Computed values

Compound	Space group	Case	Functional	Remark	Result	observed
AgCuAu2	Pmm2	-	r2SCAN	-	density 14.58 g/cm³; mean distance to the nearest neighbour 2.791 Å; lattice constant a 2.826 Å; lattice constant b 4.664 Å; lattice constant c 4.885 Å; mean distance from the Au site to its 12 nearest neighbours 2.837 Å	-
Cu3Si (tricopper silicide)	P63/mmc	-	r2SCAN	-	density 7.799 g/cm³; mean distance to the nearest neighbour 2.518 Å; lattice constant a 5.128 Å; lattice constant c 4.090 Å; shortest distance from Cu to another atom 2.518 Å	-
Be2CdZnTe4	I-4	-	r2SCAN	-	density 5.467 g/cm³; mean distance to the nearest neighbour 2.530 Å; lattice constant a 6.031 Å; lattice constant c 11.79 Å; mean distance from the Be site to its 4 nearest neighbours 2.468 Å	-
CuPbSeTe	Amm2	-	rVV10	-	density 7.362 g/cm³; mean distance to the nearest neighbour 2.677 Å; lattice constant a 3.881 Å; lattice constant b 3.850 Å; lattice constant c 14.41 Å; mean distance from the Cu site to its 5 nearest neighbours 2.732 Å	-
Ba2AlNbO6 (barium aluminum niobate)	Fm-3m	-	HSE06	-	density 6.485 g/cm³; mean distance to the nearest neighbour 2.145 Å; lattice constant a 7.950 Å; mean distance from the Nb site to its 6 nearest neighbours 2.000 Å	-
SrO (strontium monoxide)	P63/mmc	starting from the P63/mmc structure	r2SCAN	-	density 4.236 g/cm³; mean distance to the nearest neighbour 2.465 Å; lattice constant a 4.270 Å; lattice constant c 5.144 Å; shortest distance from Sr to another atom 2.465 Å	SrO (cubic, Fm-3m): density = 4.99 g/cm³ (single crystal, 300 K)
AuAl6Si2	P-62m	-	r2SCAN	-	density 4.628 g/cm³; mean distance to the nearest neighbour 2.563 Å; lattice constant a 6.633 Å; lattice constant c 3.908 Å; mean distance from the Au site to its 9 nearest neighbours 2.631 Å	-
BeCdHgS3	Cm	-	r2SCAN	-	density 5.444 g/cm³; mean distance to the nearest neighbour 2.257 Å; lattice constant a 12.99 Å; lattice constant b 3.844 Å; lattice constant c 5.669 Å; β of the conventional cell 115.7 °	-
BeMg3SeTe3	P3m1	-	HSE06	-	density 3.909 g/cm³; mean distance to the nearest neighbour 2.585 Å; lattice constant a 4.308 Å; lattice constant c 14.37 Å; mean distance from the Be site to its 4 nearest neighbours 2.555 Å	-
YNaOS	R-3m	-	r2SCAN	-	density 3.686 g/cm³; mean distance to the nearest neighbour 2.390 Å; lattice constant a 3.977 Å; lattice constant c 31.56 Å; mean distance from the Na site to its 7 nearest neighbours 2.796 Å	-
Na2HgSiTe4	I-42m	-	HSE06	-	density 4.579 g/cm³; mean distance to the nearest neighbour 2.695 Å; lattice constant a 6.248 Å; lattice constant c 14.59 Å; mean distance from the Te site to its first shell of neighbours 2.512 Å	-
K2PbZnF6	Fm-3m	-	r2SCAN	-	density 4.531 g/cm³; mean distance to the nearest neighbour 2.273 Å; lattice constant a 8.799 Å; mean distance from the K site to its 12 nearest neighbours 3.116 Å	-
CaCd5P4	P-3m1	-	r2SCAN	-	density 5.493 g/cm³; mean distance to the nearest neighbour 2.687 Å; lattice constant a 4.262 Å; lattice constant c 13.95 Å; mean distance from the Cd site to its first shell of neighbours 2.736 Å	-
BaZnGe	P63/mmc	-	PBEsol	-	density 5.720 g/cm³; mean distance to the nearest neighbour 2.848 Å; lattice constant a 4.376 Å; lattice constant c 9.640 Å; mean distance from the Ba site to its 12 nearest neighbours 3.492 Å	a = 4.47, c = 9.62 Å (XRD)
MgCuZn2Se4	I-42m	-	r2SCAN	-	density 4.823 g/cm³; mean distance to the nearest neighbour 2.431 Å; lattice constant a 5.646 Å; lattice constant c 11.55 Å; mean distance from the Cu site to its 4 nearest neighbours 2.397 Å	-
CsErTe2	R-3m	-	PBEsol	not the ground state	density 6.106 g/cm³; mean distance to the nearest neighbour 3.239 Å; lattice constant a 4.449 Å; lattice constant c 26.43 Å; mean distance from the Cs site to its 6 nearest neighbours 3.741 Å	-
Ca3CuAl3Ge2	P-62m	-	r2SCAN	-	density 3.736 g/cm³; mean distance to the nearest neighbour 2.786 Å; lattice constant a 6.966 Å; lattice constant c 4.336 Å; mean distance from the Cu site to its 9 nearest neighbours 2.777 Å	-
CrFe2ScN	P4/mmm	-	r2SCAN	-	density 6.139 g/cm³; mean distance to the nearest neighbour 2.121 Å; lattice constant a 3.924 Å; lattice constant c 3.911 Å; mean distance from the Cr site to its 2 nearest neighbours 1.955 Å	-
MgZn4S3Te2	Cm	-	HSE06	-	density 4.425 g/cm³; mean distance to the nearest neighbour 2.421 Å; lattice constant a 13.50 Å; lattice constant b 4.086 Å; lattice constant c 9.994 Å; β of the conventional cell 119.8 °	-
SrCa	R-3m	-	r2SCAN	-	density 2.132 g/cm³; mean distance to the nearest neighbour 4.121 Å; lattice constant a 4.134 Å; lattice constant c 20.15 Å; mean distance from the Sr site to its 12 nearest neighbours 4.127 Å	-
NbZn2Mg	P4/mmm	-	r2SCAN	-	density 6.414 g/cm³; mean distance to the nearest neighbour 2.803 Å; lattice constant a 4.096 Å; lattice constant c 3.827 Å; mean distance from the Mg site to its 12 nearest neighbours 2.834 Å	-
BaMg2O3	P-3m1	-	r2SCAN	-	density 5.119 g/cm³; mean distance to the nearest neighbour 2.273 Å; lattice constant a 3.255 Å; lattice constant c 8.268 Å; mean distance from the Ba site to its 6 nearest neighbours 2.612 Å	-
Hf2NbV5S12	P1	-	HSE06	-	density 4.565 g/cm³; mean distance to the nearest neighbour 2.336 Å; lattice constant a 7.587 Å; lattice constant b 7.597 Å; lattice constant c 7.683 Å; mean distance from Nb to its 9 nearest neighbours 2.656 Å	-
Sn4F4I3Br	Cm	-	r2SCAN+rVV10	-	density 5.429 g/cm³; mean distance to the nearest neighbour 2.437 Å; lattice constant a 8.755 Å; lattice constant b 8.373 Å; lattice constant c 9.504 Å; β of the conventional cell 117.4 °	-
Ti6IrBi	Pm-3	+1% (001) biaxial strain	r2SCAN	-	density 8.345 g/cm³; mean distance to the nearest neighbour 2.526 Å; shortest distance from Ti to its first shell of neighbours 2.386 Å; longest distance from Ti to its first shell of neighbours 2.437 Å; strain normal to the (001) plane -0.761 %	-
Ta2WIr	Fm-3m	-	r2SCAN	-	density 18.70 g/cm³; mean distance to the nearest neighbour 2.771 Å; lattice constant a 6.399 Å; mean distance from the Ir site to its 8 nearest neighbours 2.771 Å	-
TiNb2	Cmmm	-	r2SCAN	-	density 7.320 g/cm³; mean distance to the nearest neighbour 2.808 Å; lattice constant a 4.628 Å; lattice constant b 14.01 Å; lattice constant c 3.269 Å; mean distance from the Ti site to its 8 nearest neighbours 2.863 Å	-
Y2CO	R-3m	-	r2SCAN	-	density 5.574 g/cm³; mean distance to the nearest neighbour 2.470 Å; mean distance from C to its 6 nearest neighbours 2.456 Å	-
Ti2Ni2Pd	C2/m	-	PBEsol	-	density 8.026 g/cm³; mean distance to the nearest neighbour 2.526 Å; lattice constant a 8.384 Å; lattice constant b 3.593 Å; lattice constant c 6.045 Å; β of the conventional cell 133.4 °	-
ZnY3N	Pmmm	-	r2SCAN	-	density 5.297 g/cm³; mean distance to the nearest neighbour 2.570 Å; lattice constant a 3.485 Å; lattice constant b 4.683 Å; lattice constant c 6.649 Å; mean distance from the Zn site to its 12 nearest neighbours 3.368 Å	-
Cr6AlGa2C3	C2/m	-	PBEsol	-	density 6.505 g/cm³; mean distance to the nearest neighbour 2.121 Å; lattice constant a 4.887 Å; lattice constant b 8.468 Å; lattice constant c 6.549 Å; β of the conventional cell 104.3 °	-
KrH2	P42/mnm	-	r2SCAN+rVV10	-	density 1.723 g/cm³; mean distance from the H site to its first shell of neighbours 0.742 Å	-